- β-ZrSi (Cmcm, orthorhombic): r²SCAN+SOC density of states within about 0.4 eV of the Fermi level 0.319 states/eV per atom
- CoAl4 (I4/mmm), neutral Al-on-Co antisite, 25-atom cell: r2SCAN density of states within about 0.4 eV of the Fermi level 0.356 states/eV per atom
- hexagonal FeGe (P6/mmm, hexagonal): PBEsol density of states within about 0.4 eV of the Fermi level 0.861 states/eV per atom, spin polarisation near the Fermi level -55.14 %, largest spin moment on one atom 1.328 μB; vs observed: ordered moment 1.6 μB (single crystal, for Fe, 4.2 K, single-crystal neutron diffraction)
- AlRu4Ta3 (P4/mmm, tetragonal): TM density of states within about 0.4 eV of the Fermi level 0.593 states/eV per atom
- LaAuIn5 (P4/mmm): HSE06 density of states within about 0.4 eV of the Fermi level 0.373 states/eV per atom
- Cu4O3 (I41/amd): LDA+U density of states within about 0.4 eV of the Fermi level 0.053 states/eV per atom, spin polarisation near the Fermi level -17.24 %, largest spin moment on one atom 0.636 μB; vs observed: ordered moment 0.46 μB (single crystal, for Cu, single-crystal neutron diffraction)
- CaTi2O4 (Cmcm), Sb substituting for Ca, 1 in 6: vdW-DF-C09 density of states within about 0.4 eV of the Fermi level 0.441 states/eV per atom
- TiNbC (R3m): vdW-DF-C09 density of states within about 0.4 eV of the Fermi level 0.736 states/eV per atom
- InRh3Mg3 (R-3m, rhombohedral): WC density of states within about 0.4 eV of the Fermi level 0.307 states/eV per atom
- WV3Ta2 (R-3m, rhombohedral), neutral Ta antisite on the W site, supercell of 24 atoms: HSE06 density of states within about 0.4 eV of the Fermi level 0.640 states/eV per atom
- Pt5Se8Te2 (P-3m1), Br substituting for Se (site 3 of 4), 1 in 24: r²SCAN+D3(BJ) density of states within about 0.4 eV of the Fermi level 0.274 states/eV per atom
- Al10CuPtW4 (I4/mmm, tetragonal), Fe substitutional on Al (next to 8 Al and 4 W), dopant: Fe, 5%: HSE06 density of states within about 0.4 eV of the Fermi level 0.200 states/eV per atom, spin polarisation near the Fermi level -30.46 %, net spin moment of the cell 5.781 μB, largest spin moment on one atom 3.419 μB
- Hf3C2O (C2/m, monoclinic): PBEsol density of states within about 0.4 eV of the Fermi level 0.240 states/eV per atom
- In2Zr8C3N3 (P-3m1, trigonal): optB88-vdW density of states within about 0.4 eV of the Fermi level 0.277 states/eV per atom
- ZrPdAg (P4/nmm), Hf substituting for Zr, 1 in 8: HSE06 density of states within about 0.4 eV of the Fermi level 0.459 states/eV per atom
- Sc10As3Se3 (P-62m, hexagonal): PBEsol density of states within about 0.4 eV of the Fermi level 0.696 states/eV per atom
- Ir2CaBaN2 (P-4m2, tetragonal), neutral vacancy on the Ir sublattice, supercell of 24 atoms: r²SCAN+SOC density of states within about 0.4 eV of the Fermi level 0.257 states/eV per atom
- Au12Pd3V (P4/mmm, tetragonal), neutral native vanadium interstitial, supercell of 32 atoms: r2SCAN (remark: doubtful: the average over energy may be far from the value at the Fermi level itself, and can even change the other way) density of states within about 0.4 eV of the Fermi level 0.396 states/eV per atom
- Ti6Co7Al16 (Fm-3m), W substituting for Ti, 1 in 6: PBEsol density of states within about 0.4 eV of the Fermi level 0.609 states/eV per atom
- Co4Hf3Ge2Si2 (Immm, orthorhombic), neutral vacancy on the Ge sublattice, supercell of 33 atoms: AM05 density of states within about 0.4 eV of the Fermi level 0.700 states/eV per atom
- Pt4Yb3 (R-3, rhombohedral), Pd substitutional on Pt (site 1 of 3), 1 out of 16: r2SCAN density of states within about 0.4 eV of the Fermi level 6.544 states/eV per atom
- PdPt4S8 (R-3m, rhombohedral), neutral native Pd interstitial, supercell of 26 atoms: PBEsol density of states within about 0.4 eV of the Fermi level 0.349 states/eV per atom
- Zn3Pt (Pm-3m, cubic): rev-vdW-DF2 density of states within about 0.4 eV of the Fermi level 0.299 states/eV per atom
- Nb2TaAs (I-4, tetragonal): BEEF-vdW density of states within about 0.4 eV of the Fermi level 0.689 states/eV per atom
- Zr3Ti5Si8 (Pm), Ag substituting for Ti (site 5 of 5), 20% Ag: LDA density of states within about 0.4 eV of the Fermi level 0.538 states/eV per atom
- Ga4Zn3Ca2Si (C222, orthorhombic): HISS density of states within about 0.4 eV of the Fermi level 0.188 states/eV per atom
- Sn2Si6C5Ge3 (Pm, monoclinic): r²SCAN+SOC density of states within about 0.4 eV of the Fermi level 0.152 states/eV per atom
- Zn5Ag (P-62m, hexagonal): r²SCAN+rVV10 density of states within about 0.4 eV of the Fermi level 0.175 states/eV per atom
- CoEuGe3 (I4mm, tetragonal): r2SCAN density of states within about 0.4 eV of the Fermi level 1.185 states/eV per atom, spin polarisation near the Fermi level 68.93 %, largest spin moment on one atom 6.752 μB
- Ni2NpSi2 (I4/mmm, tetragonal): PBEsol density of states within about 0.4 eV of the Fermi level 1.672 states/eV per atom, largest spin moment on one atom 3.219 μB
- RuCoYGe2 (I-4m2, tetragonal), As substitutional on Ge, dopant: As, 10%: mBEEF density of states within about 0.4 eV of the Fermi level 0.409 states/eV per atom
- cubic perovskite MoBaO3, Te substitutional on Mo, dopant: Te, 25%: r2SCAN (remark: doubtful: the cell's symmetry or starting geometry may have kept it from a lower structure) density of states within about 0.4 eV of the Fermi level 0.359 states/eV per atom